formula & symmetry & case & functional & remark & result & measured \\
\hline
scrutinyite-type tin(IV) oxide & - & biaxially strained by -2% in the (010) plane & PBEsol & - & minimum optical phonon frequency ω_min at the Γ point (imaginary modes negative) 139.8 cm^-1; orientationally averaged electronic relative permittivity εr,∞ 4.649; directionally averaged long-wavelength refractive index 2.156 & unstrained SnO2 (P42/mnm): refractive index = 1.997 (at 589 nm); unstrained SnO2 (rutile, P42/mnm): electronic permittivity = 3.9 \\
tetragonal Cu₂PbNP & P4/mmm & under 6 GPa pressure & PBE & - & unit-cell edge length a 3.856 angstrom; c-axis lattice parameter 5.154 angstrom; crystallographic density Dx 8.217 g cm⁻³; nearest-neighbor distance averaged over all atoms 2.218 angstrom; smallest first-neighbour distance of copper 1.928 angstrom; longest center-to-vertex distance in the Cu coordination polyhedron 1.928 angstrom & - \\
WZ gallium monoarsenide & - & - & PET-MAD-S 1.6+D3(BJ) (machine-learned potential) & - & elastic modulus C44 33.24 GPa; νH 0.243; empirically predicted hardness HV 6.181 GPa; polycrystalline longitudinal elastic wave velocity vl 4.751 km/s; transverse elastic wave velocity in the polycrystal 2.767 km/s; θD^el 323.9 K & GaAs (F-43m): Poisson's ratio = 0.244 (isotropic average of measured elastic constants), Vickers hardness = 6.8 GPa (load 0.5 N, 295 K), longitudinal speed of sound = 5150 m/s, transverse speed of sound = 3.35 km/s (single crystal, 300 K, piezoelectrically active shear mode), Debye temperature = 360 K (300 K) \\
orthorhombic Ta₃Ge₂Si₄ & Fmm2 & - & MACE-MPA-0 (machine-learned potential) & - & minimum optical phonon frequency ω_min at the Γ point (imaginary modes negative) 91.55 cm^-1 & - \\
orthorhombic ZrNbAg₂ & Amm2 & cell parameters taken from ZrNbCu₂ & r2SCAN & - & electronic density of states near the Fermi level (within about 0.2 eV) 0.879 states/eV per atom; Fermi-surface average of vF 2.312 10⁵ m/s & - \\
Ag3Cu3Sn2 & Amm2 & +2% biaxial strain in the (010) plane & PBE & - & calculated band gap 0.00 eV & - \\
cubic lead metastannate & Pm-3m & under 5 GPa pressure & LDA & - & electron effective mass 0.27 m₀ & - \\
tetragonal ZrGeTiSiO₈ & I-4m2 & under 10 GPa pressure & PBEsol & - & unit-cell edge length a 6.391 angstrom; c-axis lattice parameter 6.117 angstrom; crystallographic density Dx 4.889 g cm⁻³; nearest-neighbor distance averaged over all atoms 1.756 angstrom & - \\
monoclinic Hf₂TiN₃ & C2/m & - & revTPSS & doubtful: it includes the strain energy of another functional's geometry & E_form -1.83 eV atom⁻¹ & - \\
Al8C3Si3 & Cm & +1% biaxial strain in the (001) plane & PET-OMat-S (machine-learned potential) & - & volume 16.2 Å3/atom & - \\
rhombohedral Mg₅Zn₃O₈ & R3m & biaxially strained by +1% in the (0001) plane & PBE & - & volume 10.0 Å3/atom & - \\
BiTaO4 & I41/a & - & PBE & - & crystallographic density Dx 9.108 g cm⁻³; nearest-neighbor distance averaged over all atoms 1.985 angstrom; unit-cell edge length a 5.373 angstrom; c-axis lattice parameter 11.47 angstrom; minimum nearest-neighbour distance for Bi 2.461 angstrom & BiTaO4 (phase not stated): density = 9.149 g/cm³ (from XRD lattice parameters) \\
hexagonal Mo₃C₂Si & P6₃/mmc & - & SevenNet-l3i5 (machine-learned potential) & - & polycrystalline shear modulus in the Voigt-Reuss-Hill approximation 53.16 GPa; polycrystalline Young's modulus (Hill) 148.2 GPa; elastic modulus C11 271.8 GPa; elastic modulus C12 185.6 GPa; elastic modulus C13 221.1 GPa; elastic modulus C33 329.8 GPa & - \\
2H-tungsten(IV) selenide & P6₃/mmc & - & PBE0 & - & calculated minimum direct band gap 2.735 eV & smallest direct gap = 1.62 eV (spectroscopic ellipsometry) \\
tetragonal PbHfO₂S & P4/mmm & under 2.5 GPa pressure & HSE06@PBE & - & calculated band gap 1.96 eV & - \\
α-B & R-3m & +1.5% uniaxial strain along [1-100] & HSE06@PBE & - & calculated minimum direct band gap 2.602 eV & B (amorphous): smallest direct gap = 2.08 eV (298 K, onset of direct absorption, tentative assignment, 0.37 um film, optical absorption) \\
InAl3C3 & P-6m2 & +1% uniaxial strain along [0001], other dimensions held & LDA & - & electronic density of states near the Fermi level (within about 0.2 eV) 0.276 states/eV per atom & - \\
Na2NiVO4 & C2/m & - & SevenNet-0 (machine-learned potential) & - & polycrystalline shear modulus in the Voigt-Reuss-Hill approximation 51.39 GPa; polycrystalline Young's modulus (Hill) 132.1 GPa & - \\
monoclinic Ge₃Si₅ & Pm & -1.6% uniaxial strain parallel to [100] & PBE & - & volume 21.4 Å3/atom & - \\
monoclinic TaPtSe₄ & P2/m & - & PET-OMat-S (machine-learned potential) & doubtful: it includes the strain energy of another functional's geometry & E_form -0.47 eV atom⁻¹ & - \\
monoclinic SnGe₄Pb & C2 & - & PBEsol & - & E_form 0.17 eV atom⁻¹ & - \\
gamma-calcium orthosilicate & Pnma & biaxially strained by +1.2% in the (010) plane & PBEsol & - & unit-cell edge length a 11.33 angstrom; lattice parameter b 6.658 angstrom; c-axis lattice parameter 5.132 angstrom; crystallographic density Dx 2.955 g cm⁻³; nearest-neighbor distance averaged over all atoms 1.839 angstrom; smallest first-neighbour distance of silicon 1.641 angstrom & Ca2SiO4 (Pnma): a = 11.224, b = 6.778, c = 5.081 Å (diffraction, on the paper's own axes); unstrained Ca2SiO4 (γ, olivine type, Pnma): density = 2.94 g/cm³ \\
trigonal Cu₄Cl₃Br & P3m1 & -1.2% uniaxial strain parallel to [1-100] & GFN1-xTB (tight binding) & - & volume 21.7 Å3/atom & - \\
monoclinic cuprous aluminum tetrabromide & C2/m & - & PBE & - & calculated minimum direct band gap 1.310 eV & CuAlBr4 (P-42c): optical gap = 4.39 eV (powder, diffuse reflectance onset) \\